Calculated properties

Measurements on unstrained LaAlO3 (R-3c) find a band gap of 5.6 eV (single crystal, optical measurement).
Task: estimate the HSE06@PBE result for cubic lanthanum aluminium oxide (#221) (biaxially strained by +2.4% in the (001) plane).
Answer: calculated band gap 4.73 eV

In the lab, Pd3Ta (I4/mmm) shows a volume of 15.01 Å³/atom (diffraction).
Task: estimate the PBE result for D022 Pd3Ta.
Answer: volume 15.5 Å³/atom

Q: What does LDA give for WMo3O12 (Pm) (+2.25% shear strain between [010] and [100])?
A: The calculated band gap is 1.20 eV.

Q: What does PBEsol give for ZnAu2SiS4 (#121) (at a pressure of 4 GPa)?
A: The mean electron mass is 0.10 m_e.

Task: estimate the PET-OMat-S (machine-learned potential) result for WSbO4 (#88) (remark: without LO-TO splitting).
Answer: top optical phonon 639 cm-1

Task: estimate the r2SCAN result for ordered Mg0.8Zn0.2O (#139).
Answer: hole mass (harmonic mean over directions) 0.866 m_e

Task: estimate the PBEsol result for HfTiNbN3 (I4mm) (+1% uniaxial strain along [110]).
Answer: volume 10.6 Å³/atom

Q: What does revTPSS give for TiNbTaN3 (#187) (uniaxial strain ∥ [11-20]: +2%)?
A: The volume is 10.5 Å³/atom.

Task: estimate the GLLB-SC result for SnHfS4 (#156) (under +0.75% shear between [1-100] and [11-20]) (remark: doubtful).
Answer: mean electron mass 0.59 m_e

Q: What does PBEsol give for InZnScC2 (#115)?
A: The calculated smallest direct gap is 0.244 eV.

Task: estimate the PBEsol result for TaTiGeSi3 (#21) (biaxially strained by -1.5% in the (010) plane).
Answer: density of states within about 0.4 eV of the Fermi level 0.286 states/eV per atom, energy relative to the unstrained cell 10.17 meV/atom and mean in-plane stress, positive in tension -7.758 GPa

Task: estimate the MACE-MPA-0 (machine-learned potential) result for TiNbSr2O6 (#123).
Answer: lowest optical phonon at the zone centre (negative if imaginary) 72.72 cm⁻¹

Task: estimate the MACE-MPA-0 (machine-learned potential) result for GaAuSe2 (#156).
Answer: elastic constant C44 6.48 GPa, Poisson's ratio (Hill average) 0.422, longitudinal speed of sound in a polycrystal 2.878 km/s, transverse speed of sound in a polycrystal 1.057 km/s and elastic Debye temperature 120.1 K

Q: What does PBEsol give for a sheet of ordered GeS0.5Se0.5?
A: The electron affinity is 3.38 eV.

Task: estimate the rev-vdW-DF2 result for Mg2NaAs2 (#166) (remark: doubtful).
Answer: lattice constant c 20.24 Å

Q: What does PBE give for VLi5P2O9 (#140) (biaxially strained by -0.5% in the (100) plane)?
A: The volume is 10.0 Å³/atom.

Q: What does PBEsol give for Nb4CN3 (#221)?
A: The bulk modulus is 332 GPa.

Q: What does PET-OMat-S (machine-learned potential) give for Ni2CoPtSi4 (#6)?
A: The lowest optical phonon at the zone centre (negative if imaginary) is 110.6 cm⁻¹.

When WO3 (P21/c) is measured, the bulk modulus is 27 GPa.
Task: estimate the r2SCAN result for h-tungstia (#191).
Answer: bulk modulus 195 GPa

Q: What does BLYP+D3(BJ) give for AlGaO3 (#8) ((100) biaxial strain, ε_∥ = +3%, ε_⊥ = 0)?
A: The hole mass (harmonic mean over directions) is 3.944 m_e.

Task: estimate the EAM (force field) result for Pt3Pd2 (#139).
Answer: volume 14.8 Å³/atom

Task: estimate the LDA result for MnNi2 (P-3m1).
Answer: elastic constant C13 156.0 GPa, elastic constant C33 525.1 GPa, elastic constant C44 112.9 GPa, Poisson's ratio (Hill average) 0.310, longitudinal speed of sound in a polycrystal 6.827 km/s and transverse speed of sound in a polycrystal 3.579 km/s

Q: What does PET-OMat-S+D3(BJ) (machine-learned potential) give for MgSrSe2 (#166) (biaxially strained by -1.5% in the (0001) plane)?
A: The lowest optical phonon at the zone centre (negative if imaginary) is 121.2 cm⁻¹.

Q: What does HSE06 give for Zn4SSeTe2 (P3m1)?
A: The calculated band gap is 1.47 eV.

Task: estimate the PBEsol result for SnSi5 (#44) (biaxially strained by -3% in the (001) plane).
Answer: volume 21.3 Å³/atom

Q: What does PBE give for SnCdCu2O4 (#12) (biaxially strained by -1.5% in the (001) plane)?
A: The lattice constant a is 11.74 Å, the lattice constant b is 3.244 Å, the lattice constant c is 6.050 Å, the density is 6.154 g/cm³, the mean distance to the nearest neighbour is 1.932 Å and the shortest distance from Cu to its first shell of neighbours is 1.851 Å.

Q: What does r2SCAN give for In6P2As3Sb (P3m1) (+3% biaxial strain in the (0001) plane)?
A: The strain normal to the (0001) plane is -3.042 %.

Q: What does PBEsol give for MoCrO6 (#25)?
A: The density is 3.682 g/cm³, the mean distance to the nearest neighbour is 1.721 Å, the lattice constant a is 3.590 Å, the lattice constant b is 7.113 Å, the lattice constant c is 4.308 Å and the mean distance from the Cr site to its 5 nearest neighbours is 1.752 Å.

Task: estimate the mBJ result for lead(II) zirconate (#87).
Answer: mean electron mass 0.54 m_e

Task: estimate the PBE result for NbHf5CN5 (#156).
Answer: lattice constant a 3.216 Å, lattice constant c 15.69 Å, density 12.61 g/cm³, mean distance to the nearest neighbour 2.261 Å, shortest distance from Nb to its first shell of neighbours 2.258 Å and longest distance from Nb to its first shell of neighbours 2.261 Å

Q: What does r2SCAN give for Ta7Co6 (R-3m)?
A: The volume is 14.1 Å³/atom.

Task: estimate the PBEsol result for titanium orthosilicate (#113) (remark: without LO-TO splitting).
Answer: top optical phonon 858 cm-1